First-principles data

Compound & Symmetry & Case & Method & Remark & Result & lab value \\
\hline
FePt3B4 & Cm & - & DFT-PBEsol & - & magnetic moment per atom 0.03 μB per atom & - \\
ordered Si₀.₁₂₅Ge₀.₈₇₅ & P4̄3m & (111) plane strained biaxially by +0.8% & PET-OMAD-S (machine-learned potential) & without LO-TO splitting & maximum zone-center phonon frequency (no LO-TO splitting) 368 cm^-1 & - \\
Hf₃S₅Te & - & 2D form & DFT-PBE & doubtful & IP 5.10 eV & - \\
LiAgCl3 & R3c & - & DFT-r2SCAN & - & density of states within about 0.2 eV of the Fermi energy 0.522 states/eV per atom & - \\
CoNi2Fe2 & I4/mmm & on the lattice of CoNi2Al2 & revPBE & - & magnetic moment per atom 1.74 μB per atom & - \\
In₆Se₇ & P2₁/m & ε_[100] = -1%, uniaxial & PET-OMAD-S (machine-learned potential) & - & energy relative to the unstrained structure 0.324 meV/atom; longitudinal stress in uniaxial tension (+) or compression (−) -0.448 GPa & - \\
ordered Sn₀.₁Si₀.₄Ge₀.₅ & R3m & - & SCAN & doubtful: it includes the strain energy of another functional's geometry & formation energy from the elements 0.08 eV/atom & - \\
Cu (copper) & - & - & DFT (LDA) & - & C44 99.75 GPa; ν_H 0.348; longitudinal sound velocity v_l (polycrystalline) 5.334 km/s; polycrystalline shear wave velocity 2.572 km/s; elastic Debye temperature θ_D 387.8 K & C44 = 75.4 GPa (at room temperature, by averaging published measurements, on single crystals), Poisson's ratio = 0.343 (annealed), longitudinal speed of sound = 5.01 km/s (298 K), transverse speed of sound = 2.33 km/s (polycrystal), Debye temperature = 344 K (fcc, 0 K, from elastic constants) \\
ordered Ta₀.₅Nb₀.₅As & Imm2 & - & DFT-PBEsol & - & atomic volume 17.1 Å^3/atom & - \\
Ba₃ZrTi₂O₉ & P4mm & (001) plane strained biaxially by -2% & SevenNet-l3i5 (machine-learned potential) & - & energy relative to the unstrained structure 7.591 meV/atom; average in-plane stress (tensile positive) -4.074 GPa & - \\
NaCl (table salt) & - & pressure: 3 GPa & HSE06@PBE & - & calculated smallest valence-to-conduction band gap at the same k-point 6.915 eV & NaCl (Fm-3m) at ambient pressure: band gap = 8.5 eV \\
CuSnO2 & I4mm & - & LAK & doubtful & magnetic moment per atom 0.25 μB per atom & - \\
TiVW₂N₂ & C222₁ & (001) plane strained biaxially by -2% & DFT-PBE & - & atomic volume 11.4 Å^3/atom & - \\
ordered Mg₀.₅Zn₀.₅O & R3m & (0001) plane strained biaxially by +1.2% & DFT (LDA) & - & calculated smallest valence-to-conduction band gap at the same k-point 1.855 eV & Mg0.5Zn0.5O (alloy, P63mc): band gap = 4.5 eV (film) \\
Heusler ZrCo₂Sn & - & - & DFT-PBEsol & - & elastic Debye temperature θ_D 406.4 K & - \\
In2NAs & R3m & -3% biaxial strain in the (0001) plane & DFT-r2SCAN & - & atomic volume 20.6 Å^3/atom & - \\
Cd₃S₂Se & I4̄m2 & - & Stillinger-Weber (force field) & - & lowest zone-centre optic mode frequency (negative when imaginary) 95.49 cm^-1 & - \\
Mg7V & I4/mmm & +2.4% biaxial strain in the (110) plane, other dimensions held & PET-OMat-S (machine-learned potential) & doubtful & energy relative to the unstrained structure 6.949 meV/atom; average in-plane stress (tensile positive) 1.834 GPa & - \\
Sc₂PbSe₄ & Pnma & - & PET-OMAD-S (machine-learned potential) & - & formation energy from the elements -1.37 eV/atom & - \\
Pb₂ZnS₂Se & P3m1 & - & DFT-PBEsol & doubtful & electron effective mass m* 0.29 m_0 & - \\
K₄ZnP₂ & R3̄m & under biaxial strain of +1% in the (0001) plane, other dimensions fixed & DFT-PBEsol & without LO-TO splitting & maximum zone-center phonon frequency (no LO-TO splitting) 412 cm^-1 & unstrained K4ZnP2 (R-3m): highest zone-centre phonon = 415 cm⁻¹ (powder, far-infrared absorption) \\
AuGaAl & F4̄3m & (001) plane strained biaxially by +3% & WC & - & atomic volume 19.0 Å^3/atom & - \\
ZrMo₂Nb₂N₅ & Imm2 & - & DFT-r2SCAN & doubtful: it includes the strain energy of another functional's geometry & formation energy from the elements -0.92 eV/atom & - \\
GaB₂N₂P & P3m1 & - & DFT (LDA) & - & atomic volume 9.5 Å^3/atom & - \\
MgCu₃O₄ & P3m1 & - & DFT-r2SCAN & - & atomic volume 11.4 Å^3/atom & - \\
Sm₂FeGe₃ & P6/mmm & - & DFT-PBE & - & atomic volume 20.9 Å^3/atom & - \\
w-boron nitride & - & (0001) plane strained biaxially by +1.2% & non-SCC DFTB (tight binding) & - & atomic volume 6.5 Å^3/atom & unstrained BN (F-43m): volume = 5.91 Å³/atom (diffraction) \\
PbSiC₂ & P6₃mc & cell parameters taken from SnSiC₂ & PBEsol0 & - & calculated smallest valence-to-conduction band gap at the same k-point 3.728 eV & - \\
O3-NaScO2 & R-3m & - & mBJ & - & calculated bandgap 5.63 eV & - \\
rock-salt yttrium antimonide & Fm3̄m & - & DFT-PBE & - & density of states within about 0.2 eV of the Fermi energy 0.143 states/eV per atom; Voigt–Reuss–Hill shear modulus 35.66 GPa; polycrystalline Young's modulus (Hill) 89.50 GPa; C11 147.1 GPa; C12 17.77 GPa; C44 23.40 GPa & - \\
In3Pb & Cmmm & on the lattice of In3Ga & optB86b-vdW & - & density of states within about 0.2 eV of the Fermi energy 0.438 states/eV per atom; Fermi velocity averaged over the Fermi surface 10.95 10⁵ m/s & - \\
CaCo₂O₄ & Pmmn & - & DFT-r2SCAN & - & a 5.651 Å; lattice constant b 10.77 Å; c lattice constant 4.901 Å; density ρ 4.942 g/cm3; mean nearest-neighbor separation 1.951 Å & - \\